| Crystal | Space group | Functional | Result | experiment |
|---|---|---|---|---|
| YCd | Pm-3m | r²SCAN | volume 26.1 Å³/atom | volume = 25.72 Å³/atom (diffraction) |
| BaInSb | I4$_{1}$md | GGA-PBEsol | calculated band gap E$_{g}$ 0.00 eV | - |